Computed values

## AlBNP (P-6m2), +0.75% biaxial strain in the (0001) plane
PET-OMat-S+D3(BJ) (machine-learned potential) results
remark: without LO-TO splitting
ω_max(Γ): 1004 cm^-1

## In4PAs3 (P-43m)
r²SCAN results
remark: without LO-TO splitting
ω_max(Γ): 297 cm^-1

## RuCuAl₄ (P4/mmm, #123)
GGA-PBEsol results
remark: without LO-TO splitting
ω_max(Γ): 397 cm^-1

## 4H-Ge
GFN1-xTB (tight binding) results
remark: without LO-TO splitting
ω_max(Γ): 228 cm^-1
experimental value: Ge (diamond, Fd-3m): highest zone-centre phonon = 300.7 cm⁻¹ (single crystal, 298 K, Raman scattering)

## ordered PtGe₀.₅Si₀.₅ (P4mm, #99)
GGA-PBEsol results
remark: without LO-TO splitting
ω_max(Γ): 338 cm^-1

## LiI (P6₃mc, #186)
GGA-PBE results
remark: without LO-TO splitting
ω_max(Γ): 289 cm^-1
experimental value: LiI (Fm-3m): highest zone-centre phonon = 144 cm⁻¹ (film, far-infrared transmission)

## TiCu (P6̄m2, #187)
SevenNet-l3i5 (machine-learned potential) results
remark: without LO-TO splitting
ω_max(Γ): 178 cm^-1

## PtSe₂, isolated sheet, fixed ZrSe₂ cell
GGA-PBEsol results
remark: without LO-TO splitting
ω_max(Γ): 230 cm^-1

## TiVMnRu (P4mm, #99)
PET-OMat-S (machine-learned potential) results
remark: without LO-TO splitting
ω_max(Γ): 360 cm^-1

## PbSi4C5 (R3m)
SevenNet-l3i5 (machine-learned potential) results
remark: without LO-TO splitting
ω_max(Γ): 874 cm^-1

## Sc₂Ga₂AlN₅ (R3m, #160)
MACE-MPA-0 (machine-learned potential) results
remark: without LO-TO splitting
ω_max(Γ): 642 cm^-1

## CaZrO3 (P4mm)
SevenNet-0 (machine-learned potential) results
remark: without LO-TO splitting
ω_max(Γ): 590 cm^-1

## PtS (P4₂/mmc, #131)
MACE-MPA-0 (machine-learned potential) results
remark: without LO-TO splitting
ω_max(Γ): 394 cm^-1

## Ga3PAs2 (P3m1), +1% biaxial strain in the (0001) plane
GGA-PBE results
remark: without LO-TO splitting
ω_max(Γ): 339 cm^-1

## CdHgSTe (P3m1, #156), +0.8% (0001) biaxial strain
PET-OMat-S+D3(BJ) (machine-learned potential) results
remark: without LO-TO splitting
ω_max(Γ): 253 cm^-1

## LaYO3 (P3m1)
DFT-LDA results
remark: without LO-TO splitting
ω_max(Γ): 504 cm^-1

## ThGeO4 (I41/a), +1.5% biaxial strain in the (001) plane
r²SCAN+D3(BJ) results
remark: without LO-TO splitting
ω_max(Γ): 764 cm^-1

## chalcopyrite NaPN₂
GGA-PBEsol results
remark: without LO-TO splitting
ω_max(Γ): 1085 cm^-1

## ordered In₀.₅Ga₀.₅P (P3m1, #156)
GFN1-xTB (tight binding) results
remark: without LO-TO splitting
ω_max(Γ): 370 cm^-1
experimental value: In0.5Ga0.5P (alloy, F-43m): highest zone-centre phonon = 372 cm⁻¹ (infrared transmission)

## FeSi-type RuSi, +1.5% (001) biaxial strain
GGA-PBE results
remark: without LO-TO splitting
ω_max(Γ): 432 cm^-1

## Sn2STe (P4/mmm), at 0.5 GPa
MACE-MPA-0 (machine-learned potential) results
remark: without LO-TO splitting
ω_max(Γ): 114 cm^-1

## PbCdSeTe (R3m, #160), +1.6% strain applied along the [0001] axis
DFT-LDA results
remark: without LO-TO splitting
ω_max(Γ): 133 cm^-1

## ordered Ge₀.₅Si₀.₅C (P6̄m2, #187), +1% strain applied along the [0001] axis
PBE+D3(BJ) results
remark: without LO-TO splitting
ω_max(Γ): 920 cm^-1

## Ga2TeSe (P-6m2), at 1 GPa
rVV10 results
remark: without LO-TO splitting
ω_max(Γ): 281 cm^-1

## YSc₂GaN₄ (R3̄m, #166)
MACE-MPA-0 (machine-learned potential) results
remark: without LO-TO splitting
ω_max(Γ): 590 cm^-1

## ordered Ta₀.₅Nb₀.₅P (Imm2, #44)
GGA-PBE results
remark: without LO-TO splitting
ω_max(Γ): 392 cm^-1

## In₂GaAlN₄ (P3m1, #156), pressurized to 3 GPa
GGA-PBE results
remark: without LO-TO splitting
ω_max(Γ): 760 cm^-1

## Sc₃Y₂N₅ (R3̄m, #166)
PET-OMat-S (machine-learned potential) results
remark: without LO-TO splitting
ω_max(Γ): 595 cm^-1

## wurtzite GaP (P6₃mc, #186)
GGA-PBEsol results
remark: without LO-TO splitting
ω_max(Γ): 366 cm^-1
experimental value: GaP (F-43m): highest zone-centre phonon = 366 cm⁻¹ (300 K, infrared reflectivity)

## Na₂MnV₃O₈ (R3, #146)
SevenNet-0 (machine-learned potential) results
remark: not the ground state; without LO-TO splitting
ω_max(Γ): 647 cm^-1

## CdZn₂Sc₂O₆ (R3m, #160)
MACE-MPA-0+D3(BJ) (machine-learned potential) results
remark: without LO-TO splitting
ω_max(Γ): 637 cm^-1

## Cd₂HfGeO₆ (R3, #146)
PET-OMat-S (machine-learned potential) results
remark: without LO-TO splitting
ω_max(Γ): 739 cm^-1